[HSE06 hybrid DFT] lithium cobalt phosphate (#148): calculated VBM–CBM gap = 4.6 eV; vs lab value: LiCoPO4 (Pnma): optical gap = 4.6 eV (powder, main absorption edge in diffuse reflectance)
[mBJ] In4P3As (Amm2): calculated VBM–CBM gap = 1.0 eV